First-principles data

Q: What does r2SCAN+rVV10 give for (H<sub>3</sub>O)<sub>4</sub>PtHfF<sub>12</sub> in P-1?
A: The magnetic moment per atom is 0.0 μ_B/atom.

Task: estimate the r2SCAN result for neutral V<sub>O</sub> in Y<sub>2</sub>IrO<sub>6</sub> in P2<sub>1</sub>/c (O-rich).
Answer: ΔE<sub>f</sub> 2.5 eV

Task: estimate the r2SCAN+rVV10 result for Sr2NBr in R-3m.
Answer: magnetic moment per atom 0.0 μ_B/atom

Q: What does r2SCAN+D4 give for AsSe<sub>2</sub> in C2?
A: The area-normalized exfoliation energy is 15.8 meV Å⁻², the depth of the highest occupied state below the vacuum level in an isolated layer is 5.48 eV, the net magnetic moment per unit area of a freestanding monolayer is 0 μB per nm², the computed monolayer E<sub>g</sub>,dir − E<sub>g</sub> is 0.15 eV and the computed bulk-to-monolayer band-gap widening is 0.71 eV.

Task: estimate the r2SCAN result for YAgPb in P-62m.
Answer: K<sub>0</sub> 73 GPa

Experimentally, CsTmCdTe3 (Cmcm) has a volume of 36.54 Å³/atom (293 K, diffraction).
Task: estimate the HSE06 result for CsTmCdTe3 in Cmcm.
Answer: mean atomic volume 38 Å³ per atom

Q: What does r2SCAN+rVV10 give for Ni<sub>2</sub>C<sub>6</sub>P<sub>2</sub>O<sub>9</sub> in P-43m?
A: The enthalpy of formation is -0.9 eV atom⁻¹.

Task: estimate the r2SCAN+rVV10 result for Ag<sub>3</sub>Sn<sub>2</sub>Ge<sub>3</sub>P<sub>6</sub> in I-43m.
Answer: crystal density 5.55 g/cm^3, ΔE vs. competing phases -19 meV per atom and atomisation energy per atom 3.64 eV atom⁻¹

Task: estimate the r2SCAN+U result for Li3Cr3TiO8 in R-3m.
Answer: largest atom-resolved magnetic moment 2.43 μ_B, μ<sub>0M</sub> 0.00 T and energy advantage of parallel spin alignment over the best alternative arrangement -28 meV per magnetic atom

Task: estimate the r2SCAN result for SrSc2O4 in Cmcm.
Answer: enthalpy of formation -3.6 eV atom⁻¹

Task: estimate the r2SCAN result for Bi<sub>3</sub>ScO<sub>6</sub> in R-3.
Answer: enthalpy of formation -1.9 eV atom⁻¹

Q: What does r2SCAN+rVV10 give for Tl<sub>2</sub>Cu<sub>2</sub>GeSe<sub>4</sub> in Ibam?
A: The magnetic moment per atom is 0.0 μ_B/atom.

Task: estimate the rev-vdW-DF2 result for the (001) surface of Ta3Te in P4/nmm.
Answer: vacuum work function 4.2 eV

Task: estimate the r2SCAN result for Sc<sub>16</sub>Mg<sub>32</sub>Cu<sub>16</sub>N in P4/mmm (no spin).
Answer: mean atomic volume 19 Å³ per atom

Task: estimate the r2SCAN+rVV10 result for InAsSe in Pnma.
Answer: K<sub>0</sub> 31 GPa

Task: estimate the r2SCAN+rVV10 result for Nb2CS2 in R-3m.
Answer: enthalpy of formation -1.1 eV atom⁻¹

Task: estimate the PBEsol result for a (001)-oriented surface of Sn<sub>5</sub>Te<sub>7</sub> in C2/m.
Answer: surface energy σ 0.2 J m⁻²

Task: estimate the r2SCAN result for PtGaSn in F-43m.
Answer: magnetic moment per atom 0.0 μ_B/atom

Task: estimate the r2SCAN+rVV10 result for La4IrGa3 in Pmm2.
Answer: crystal density 7.53 g/cm^3, ΔE vs. competing phases 37 meV per atom, atomisation energy per atom 4.89 eV atom⁻¹ and electronic density of states at the Fermi level N(E<sub>F</sub>) 0.91 per eV per atom

Q: What does r2SCAN+rVV10 give for a (021)-oriented surface of ScGeTe<sub>4</sub> in Cmc2<sub>1</sub>?
A: The surface energy σ is 0.2 J m⁻².

Q: What does r2SCAN give for the (11-22) surface of Zr5CuSn3 in P63/mcm?
A: The surface energy σ is 1.6 J m⁻².

Q: What does HSE06 give for antifluorite K<sub>2</sub>O?
A: The computed VBM–CBM gap is 3.1 eV.

Q: What does r2SCAN+U give for Ni<sub>8</sub>Co<sub>3</sub>Ge(PO<sub>4</sub>)<sub>8</sub> in P1 (remark: the magnetic order is undecided)?
A: The magnetic moment per atom is 0.0 μ_B/atom.

Task: estimate the r2SCAN+U result for TaVO<sub>4</sub> in I4<sub>1</sub>md.
Answer: E<sub>f</sub>(V_O) at the surface 4.07 eV